DFT results

An isolated sheet of GeAsSe (uniaxial ΔL/L_0 = -1% along the in-plane direction orthogonal to a shortest lattice vector) was studied in HSE06@PBE, where its computed min. direct gap equals 2.573 eV.
cubic lead(II) titanate was studied in GGA-PBEsol, where its computed min. direct gap equals 1.561 eV.
Within GGA-PBE, tetragonal CaTiO3 (I4/mcm) is found to have a computed min. direct gap of 2.256 eV. Measurements on CaTiO3 (orthorhombic perovskite, Pnma) find a smallest direct gap of 3.5 eV (Gamma-Gamma, approximate).
Within HSE06@PBE, monoclinic InGa₂AlO₆ (Cm) ((001) in-plane biaxial strain of +1.5%) is found to have a computed min. direct gap of 3.975 eV.
Within LDA, B2NP (P-6m2) is found to have a computed min. direct gap of 0.444 eV.
Within GGA-PBE, SrCaSn2O6 (Fm-3m) (at 5 GPa) is found to have a computed min. direct gap of 1.956 eV.
monoclinic In₃AlN₄ (Pm) ((100) in-plane biaxial strain of -0.75%) was studied in PBE0@PBE, where its computed min. direct gap equals 1.982 eV.
Within HSE06, monoclinic RbKH₄N₂ (Pm) (+0.75% [100] uniaxial strain) is found to have a computed min. direct gap of 3.736 eV.
Within HSE06@PBE, monoclinic RbLaHfZrO₆ (Cm) is found to have a computed min. direct gap of 5.582 eV.
Mo3WS5Se3 (P3m1) (-0.8% biaxial strain in the (0001) plane) was studied in HSE06@PBE, where its computed min. direct gap equals 2.120 eV.
Within GGA-PBE, tetragonal Si₃Sn (P4̄m2) (+1.6% (001) biaxial strain, out-of-plane dimension fixed) is found to have a computed min. direct gap of 0.469 eV.
Within HSE06@PBE, tetragonal SrCa₂F₆ (I4/mmm) (+1.5% [100] uniaxial strain) is found to have a computed min. direct gap of 9.365 eV.
tetragonal Pb₂ZrSnO₆ (P4/mmm) (under an applied pressure of 8 GPa) was studied in LDA, where its computed min. direct gap equals 2.406 eV.
monoclinic MgZnO₂ (Cm) (+3% [010] uniaxial strain) was studied in r2SCAN+rVV10, where its computed min. direct gap equals 2.223 eV. As measured, MgZnO2 (alloy, P63mc) has a band gap of 4.5 eV (film).
trigonal In₂AlAs₃ (P3m1) was studied in HSE06, where its computed min. direct gap equals 1.124 eV.
Within PBE0, monoclinic InBAl₂Sb₄ (Pm) (remark: doubtful: the step to a band edge, which was taken from another method's bands, may not hold here) is found to have a computed min. direct gap of 1.386 eV.
Within PBE+D3(BJ), monoclinic Ga₂AlBAs₄ (Pm) (under an applied pressure of 1.5 GPa) is found to have a computed min. direct gap of 0.641 eV.
Within LDA, tetragonal lead zirconate titanate 50/50 (I4mm) is found to have a computed min. direct gap of 2.639 eV.
Within GFN1-xTB (tight binding), HfSi2N4 (R3m) (-3% biaxial strain in the (11-20) plane, other dimensions held) is found to have a computed min. direct gap of 1.336 eV.
tetragonal Sr₂PbTiO₆ (P4mm) was studied in GGA-PBEsol, where its computed min. direct gap equals 1.409 eV.
rhombohedral LiCu₃O₂ (R3̄m) was studied in GGA-PBEsol, where its computed min. direct gap equals 1.262 eV.
Within PBE0, Al2AsSb (R3m) (+2% uniaxial strain along [11-20]) is found to have a computed min. direct gap of 1.584 eV.
trigonal magnesium germanium nitride (P3m1) (+3% (0001) biaxial strain, out-of-plane dimension fixed) was studied in PBE0, where its computed min. direct gap equals 1.721 eV. When MgGeN2 (Pna21) is measured, the band gap is 4.28 eV (film, optical transmittance).
Within GGA-PBEsol, monoclinic Mg₂ZnO₃ (C2/m) ((001) in-plane biaxial strain of -0.75%) is found to have a computed min. direct gap of 3.127 eV.
hexagonal KLiSe₂ (P6₃/mmc) (at the lattice parameters of KLiS₂) was studied in HSE06@PBE, where its computed min. direct gap equals 2.110 eV.
monoclinic Ge₇Si₉ (Pm) (+2.4% (010) biaxial strain, out-of-plane dimension fixed) was studied in GGA-PBEsol, where its computed min. direct gap equals 0.399 eV.
orthorhombic BaSrZrTiO₆ (Pmm2) (-2.4% [001] uniaxial strain) was studied in HSE06, where its computed min. direct gap equals 3.854 eV.
Al4P2AsSb (Cm) (+3% uniaxial strain along [010], other dimensions held) was studied in GGA-PBE, where its computed min. direct gap equals 0.942 eV.
Within HSE06, an isolated sheet of tungsten(IV) sulfide (biaxial in-plane strain ε = +2%) is found to have a computed min. direct gap of 2.006 eV.
hexagonal boron antimonide (P6₃mc) was studied in PBE0, where its computed min. direct gap equals 2.848 eV.
tetragonal CsKGe₂Cl₆ (P4/mmm) (under an applied pressure of 1.5 GPa) was studied in HSE06@PBE, where its computed min. direct gap equals 0.752 eV.
cubic Na₂YAuCl₆ (Fm3̄m) was studied in GW (G0W0 from PBEsol), where its computed min. direct gap equals 4.064 eV.